First-principles data

SrCd3O4 in Cmmm
functional: DFT-r2SCAN
magnetic moment: 0.0 μB per atom

Pd7V3PH4 in Pmmm, No. 47
functional: DFT-PBEsol
volume: 11 Å³ per atom

ullmannite-type PdSbTe
functional: r²SCAN, for the best-conducting or the mean polarisation
energy of the lowest plasmon for the best-conducting or the mean polarisation: 17.45 eV

BaAlSi in P-6m2
functional: DFT-r2SCAN
resistivity at 300 K of a square wire 8 nm wide in r2SCAN: 71.7 μΩ cm

CuSbTe2 in P3m1
functional: r²SCAN, on the structure from HSE06, of the electrons alone, at long wavelengths
refractive index in r2SCAN: 5.705
birefringence in r2SCAN: 1.542

ZnLi2F4 in C2/m, No. 12
functional: r²SCAN+rVV10
volume: 11 Å³ per atom

ReNa2P2 in Ibam, No. 72
functional: r²SCAN+rVV10
share of sunlight that a flat surface absorbs: 74 %
plasmonic quality −ε1/ε2 at 633 nm: 0.00
reflectance at 633 nm: 26 %

Al5Pt4Si3 in P-43m, No. 215
functional: DFT-r2SCAN
least plasma energy over polarisations: 5.61 eV
share of sunlight that a flat surface absorbs: 26 %
plasmonic quality −ε1/ε2 at 532 nm: 1.33
reflectance at 532 nm: 59 %
transmittance of daylight through a film 10 nm thick: 70 %
contrast of the reflectance between polarisations at 532 nm: 0 points

LiB3 in I4/mcm, No. 140
functional: DFT-HSE06
computed band gap: 1.4 eV

KLaCdAs2 in Cmc21
functional: r²SCAN+rVV10
remark: without LO-TO splitting
highest zone-center phonon: 187 cm⁻¹

ZnGa2P4 in Pna21
functional: DFT-r2SCAN
magnetic moment: 0.0 μB per atom

PaSi in Cmcm, No. 63
functional: DFT-r2SCAN
formation energy: -0.5 eV per atom

RbAs4O6Br in P6/mmm
functional: r²SCAN+rVV10
computed band gap: 3.6 eV

AlYO3 in Pnma, No. 62
functional: DFT-HSE06
computed band gap: 7.4 eV

CaNb2O6 in P-3
functional: DFT-HSE06
volume: 13 Å³ per atom
expt.: CaNb2O6 (Pbcn): volume 12.41 Å³/atom (diffraction)

ThRhP in P63/mmc, element: Rh
functional: r²SCAN, with a core hole
mean Rh 3d5/2 binding energy with a core hole: 307.32 eV
range of the Rh 3d5/2 binding energies over the sites: 0.00 eV